DFT results

Heusler TiAlRu2 [Fm-3m] by PBE (remark: doubtful: it includes the strain energy of another functional's geometry) => E_f -0.73 eV atom⁻¹
Sn2GeSSe5 [Cm, #8], sheet, 1L nanosheet by LDA (remark: doubtful: it includes the strain energy of another functional's geometry) => E_f -0.24 eV atom⁻¹
ordered Ge2Sn0.5Si0.5N4 [Pm, #6] by optB88-vdW (remark: doubtful: it includes the strain energy of another functional's geometry) => E_f -0.19 eV atom⁻¹
ordered W0.5Mo0.5InAs [C2/m, #12] by PBEsol => E_f 0.20 eV atom⁻¹
BiSnSbTe4 [R3m, #160] by SevenNet-l3i5 (machine-learned potential) (remark: doubtful: it includes the strain energy of another functional's geometry) => E_f -0.22 eV atom⁻¹
thortveitite-type indium germanate by SevenNet-0 (machine-learned potential) => E_f -1.67 eV atom⁻¹
TiTaSi2 [R-3m] by optB86b-vdW (remark: doubtful: it includes the strain energy of another functional's geometry) => E_f -0.27 eV atom⁻¹
CoPd3Ni2 [C2/m] by LDA => E_f 0.10 eV atom⁻¹
TiGe2O6 [C2, #5] by PBEsol => E_f -2.13 eV atom⁻¹
CoTaNbO6 [Cm] by PBEsol => E_f -2.25 eV atom⁻¹
NbHfCN [R3m, #160] by PBE => E_f -1.11 eV atom⁻¹
InSb3Se2Te4 [Pm], sheet, 1 layer by PBE+D3(BJ) => E_f -0.12 eV atom⁻¹
In2TeSe [R3m] by PBEsol+D3 (remark: doubtful: it includes the strain energy of another functional's geometry) => E_f -0.37 eV atom⁻¹
yttrium niobate [P2_1/c, #14] by MACE-MPA-0 (machine-learned potential) => E_f -3.17 eV atom⁻¹
iron monosilicide [P6_3/mmc, #194] by SevenNet-l3i5 (machine-learned potential) => E_f -0.41 eV atom⁻¹; vs experiment: FeSi (P213): formation enthalpy = -19.2 kcal/mol (298 K, listed as formation energy)
Co3V [I4/mmm, #139] by PBEsol => E_f -0.15 eV atom⁻¹
B20 RhGe [P213] by LDA (remark: doubtful: it includes the strain energy of another functional's geometry) => E_f -0.54 eV atom⁻¹; vs experiment: RhGe (Pnma): formation enthalpy = -110 kJ/mol (by direct synthesis calorimetry)
ordered TiPtGe0.5Si0.5 [R3m, #160] by r2SCAN => E_f -1.02 eV atom⁻¹
palladium diarsenide [Pa-3, #205] by optB88-vdW (remark: doubtful: it includes the strain energy of another functional's geometry) => E_f -0.22 eV atom⁻¹
Ga3TiO6 [R3, #146] by PBEsol => E_f -2.13 eV atom⁻¹
rock-salt ScS [Fm-3m] by PBE (remark: doubtful: it includes the strain energy of another functional's geometry) => E_f -1.89 eV atom⁻¹; vs experiment: formation enthalpy = -413 kJ/mol (NaCl type, 298 K)
Hf2TiSnO8 [Cm] by PBEsol => E_f -3.02 eV atom⁻¹
ordered Hf0.5Zr0.5O2 [Pc, #7] by PBEsol => E_f -3.59 eV atom⁻¹
TiV3O8 [Cm] by PBE => E_f -2.52 eV atom⁻¹
Hf3VSi4Ge4 [C222] by SevenNet-0 (machine-learned potential) => E_f -0.43 eV atom⁻¹
ordered Ta0.5Nb0.5NBr [P3m1, #156] by LDA => E_f -0.98 eV atom⁻¹
In3Sc4N7 [R-3m, #166] by MACE-MPA-0 (machine-learned potential) => E_f -0.98 eV atom⁻¹
NiW2Fe2 [Cmmm, #65] by PBEsol => E_f 0.07 eV atom⁻¹
PbMgO2 [P4/nmm] by PBE => E_f -1.60 eV atom⁻¹
ordered In0.8Ga0.2Sb [R3m, #160] by r2SCAN => E_f -0.23 eV atom⁻¹
ferroelectric lithium tantalate [R3c, #161] by PBE (remark: doubtful: it includes the strain energy of another functional's geometry) => E_f -2.71 eV atom⁻¹; vs experiment: formation enthalpy = -1416 kJ/mol (rhombohedral, powder, 298 K, oxide melt solution calorimetry with thermochemical cycle)
BiSb3Se3Te3 [Cm, #8], sheet, 1L nanosheet by r2SCAN (remark: doubtful: it includes the strain energy of another functional's geometry) => E_f -0.20 eV atom⁻¹